DFT results

Within LAK, substitutional Sb on the Pb site in lead hafnate (PbHfO3) in P21/m (doped with 12.5% antimony) is found to have a computed maximum gap around the Fermi energy of 2.447 eV and a computed energy gap between occupied and unoccupied states of 0.000 eV. Experimentally, undoped PbHfO3 (perovskite, Pbam) has a band gap of 3.4 eV (optical measurement).
Within r²SCAN, substitutional Se on the Te site (site 5 of 6) in Mg2Cd5STe6 in Cm (sublattice concentration 1/12) is found to have a computed maximum gap around the Fermi energy of 1.315 eV and a computed energy gap between occupied and unoccupied states of 1.315 eV.
Within TASK, Y substituting for Ca in cubic CaSiO3 perovskite in Pm-3m (12.5% Y) (remark: doubtful: the cell's symmetry or starting geometry may have kept it from a lower structure) is found to have a computed maximum gap around the Fermi energy of 6.164 eV.
Within HSE, Cd8Se7Te in Pm is found to have a computed maximum gap around the Fermi energy of 1.449 eV and a computed energy gap between occupied and unoccupied states of 1.449 eV.
Within B1WC, substitutional Sb on the P site (next to 3 Al and 1 In) in InAl3P2As2 in P1 (sublattice concentration 1/12) is found to have a computed maximum gap around the Fermi energy of 1.834 eV and a computed energy gap between occupied and unoccupied states of 1.834 eV.
Within r²SCAN, Ca substituting for Sc in ScInGe2O7 in C2 (1 in 4) is found to have a computed maximum gap around the Fermi energy of 3.400 eV and a computed energy gap between occupied and unoccupied states of 0.023 eV.
Within HSE12, Rh2O3(II)-type Fe2O3 in Pbcn is found to have a computed maximum gap around the Fermi energy of 2.973 eV, a computed energy gap between occupied and unoccupied states of 2.973 eV and a largest atomic spin magnetic moment of 4.224 μ_B. In the lab, Fe2O3 (hematite, R-3c) shows a band gap of 2.2 eV. In the lab, Fe2O3 (α, R-3c) shows an ordered moment of 4.9 μB (for Fe).
A neutral vacancy on the As sublattice (site 2 of 5) in GaAl5PAs5 in Pmm2 (24-atom host supercell) was studied in GGA-PBEsol, where its computed maximum gap around the Fermi energy equals 0.799 eV and its computed energy gap between occupied and unoccupied states equals 0.000 eV.
Within HSE, substitutional Cd on the Li site in LiMgH3 in R-3 (sublattice concentration 1/8) is found to have a computed maximum gap around the Fermi energy of 3.530 eV and a computed energy gap between occupied and unoccupied states of 0.000 eV.
Within SOGGA11, a neutral Zn vacancy (6-fold site) in MgZn3Sn2O8 in Imm2 (28-atom cell) (remark: doubtful: the moment doesn't fit the electron count, so bands are partly filled on this k-mesh) is found to have a computed maximum gap around the Fermi energy of 2.089 eV and a computed energy gap between occupied and unoccupied states of 0.000 eV.
A neutral vacancy on the O sublattice (site 2 of 4) in silicon pyrophosphate (SiP2O7) in P21/c (40-atom host supercell) was studied in r²SCAN+D3(BJ)-ATM, where its computed maximum gap around the Fermi energy equals 4.771 eV and its computed energy gap between occupied and unoccupied states equals 4.771 eV.
Within HSE, a neutral S vacancy (site 4 of 6) in HgZnS2 in Pm (24-atom cell) is found to have a computed maximum gap around the Fermi energy of 1.962 eV and a computed energy gap between occupied and unoccupied states of 1.962 eV.
Substitutional Ga on the In site (next to 2 As and 2 Te) in AgIn3As2Te2 in P-4m2 (sublattice concentration 1/12) was studied in HSE, where its computed maximum gap around the Fermi energy equals 0.533 eV and its computed energy gap between occupied and unoccupied states equals 0.533 eV.
Mo substituting for Ag in Ag2CdGeS4 in Pmn21 (1 in 8) was studied in HISS, where its computed maximum gap around the Fermi energy equals 1.299 eV, its computed energy gap between occupied and unoccupied states equals 1.299 eV, its total spin magnetic moment of the cell equals 1 μ_B and its largest atomic spin magnetic moment equals 0.634 μ_B. Experimentally, undoped Ag2CdGeS4 (orthorhombic) has a band gap of 2.32 eV.
Substitutional Ru on the Lu site in lutetium orthovanadate (LuVO4) in C2/c (sublattice concentration 1/4) was studied in vdW-DF-cx (remark: doubtful), where its computed maximum gap around the Fermi energy equals 0.840 eV. Experiment gives undoped LuVO4 (I41/amd) a band gap of 3.8 eV (single crystal).
Within GGA-PBEsol, substitutional F on the O site (site 3 of 4) in CaZrTi2O7 in C2 (sublattice concentration 1/21) is found to have a computed maximum gap around the Fermi energy of 3.594 eV and a computed energy gap between occupied and unoccupied states of 0.153 eV.